Calculated properties

## Eu2CrTaO6 (Fm-3m, #225)
r2SCAN+U results
calculated band gap: 0.00 eV

## antifluorite potassium polonide
r2SCAN+rVV10 results
net magnetic moment: 0.00 μB/atom

## CuHg3Te4 (P-43m, #215)
DFT (r2SCAN) results
net magnetic moment: 0.00 μB/atom

## MgV4O5 (R3m)
r2SCAN+U results
formation energy: -2.27 eV/atom

## KNa2VO4 (Pmn21, #31)
DFT (PBE) results
density: 2.50 g/cm³
energy above competing phases: -10 meV/atom
cohesive energy: 4.80 eV/atom

## Ba5Rh5Ga (Amm2, #38)
DFT (r2SCAN) results
formation energy: -0.30 eV/atom

## LaPt2Al3 (P6/mmm, #191)
DFT (PBE) results
density: 8.96 g/cm³
energy above competing phases: 62 meV/atom
cohesive energy: 5.24 eV/atom
states at Fermi level: 0.55 per eV per atom

## VW2GaB4 (Pmmm, #47)
DFT (r2SCAN) results
volume: 9.9 Å³/atom

## CsInCrSe3 (Cmcm, #63)
r2SCAN+rVV10 results
volume: 30.9 Å³/atom

## KNaCu2Te2 (P-3m1)
r2SCAN+rVV10 results
density: 4.83 g/cm³
energy above competing phases: 26 meV/atom
cohesive energy: 3.19 eV/atom

## MgZn3Te4 (I-42m)
r2SCAN+rVV10 results
net magnetic moment: 0.00 μB/atom

## Co7PdN2 (P4/mmm, #123)
DFT (r2SCAN) results
formation energy: 0.04 eV/atom

## alpha-diplatinum silicide, spin-paired calculation
DFT (r2SCAN) results
bulk modulus: 228 GPa

## AgAuCl4 (C2/c)
DFT (r2SCAN) results
volume: 26.4 Å³/atom
experimental value: volume = 24.88 Å³/atom (diffraction)

## PbBi4Te7 (P-3m1, #164)
hybrid DFT (HSE06) results
calculated band gap: 0.87 eV
experimental value: band gap = 0.2 eV

## MnPbAs (P4/nmm, #129)
DFT (PBE) results
largest atomic moment: 3.22 μB
magnetisation: 0.00 T
size of the spin polarisation at Fermi level: 0.0 %
lead of parallel spins over the best other order: -93 meV per magnetic atom

## half-Heusler GdPtBi
DFT (r2SCAN) results
largest atomic moment: 7.06 μB
magnetisation: 0.00 T
size of the spin polarisation at Fermi level: 0.0 %
lead of parallel spins over the best other order: -8 meV per magnetic atom
experimental value: ordered moment = 7.6 μB (half-Heusler (MgAgAs type), for Gd, 0 K, neutron powder diffraction), saturation moment per atom = 2.167 μB (single crystal, in a saturating field, 1.4 K, high-field magnetisation)

## ZFO (R3m, #160)
r2SCAN+U results
volume: 10.7 Å³/atom
experimental value: ZnFe2O4 (Fd-3m): volume = 10.74 Å³/atom (diffraction)

## LaYN2 (R-3m, #166)
DD-r2SCANH with spin-orbit coupling results
calculated band gap: 1.04 eV

## LuBiTe3 (R3m)
hybrid DFT (HSE06) results
calculated band gap: 1.46 eV

## lithium indium chloride (Fmmm, #69)
DFT (r2SCAN) results
net magnetic moment: 0.00 μB/atom

## cesium hexaiodostannate(IV) double perovskite
DFT (PBE) results
volume: 48.5 Å³/atom
experimental value: volume = 43.67 Å³/atom (293 K, diffraction)

## SbAs3Te2S4 (P21)
r2SCAN+D4 results
density: 4.37 g/cm³

## stannite-type CuMn2InSe4
DFT (PBE) results
volume: 24.9 Å³/atom

## MgBeF4 (Cmcm, #63)
DFT (r2SCAN) results
volume: 10.5 Å³/atom

## NiBeSi (F-43m)
DFT (r2SCAN) results
density: 4.50 g/cm³
cohesive energy: 4.62 eV/atom
states at Fermi level: 0.38 per eV per atom

## UNiGe (Pnma, #62)
DFT (PBEsol) results
volume: 15.8 Å³/atom

## CaAuSb (F-43m, #216)
hybrid DFT (HSE06) results
formation energy: -0.87 eV/atom

## Gd2Mn2C3 (C2/m, #12)
DFT (r2SCAN) results
remark: the magnetic order is undecided
net magnetic moment: 0.00 μB/atom

## europium oxyhydroxide (R-3m, #166)
DFT (PBE) results
net magnetic moment: 1.50 μB/atom

## Cs2BaF4 (Cmce, #64)
r2SCAN+rVV10 results
volume: 26.0 Å³/atom

## MgSn (P4/mmm, #123)
DFT (PBE) results
calculated band gap: 0.00 eV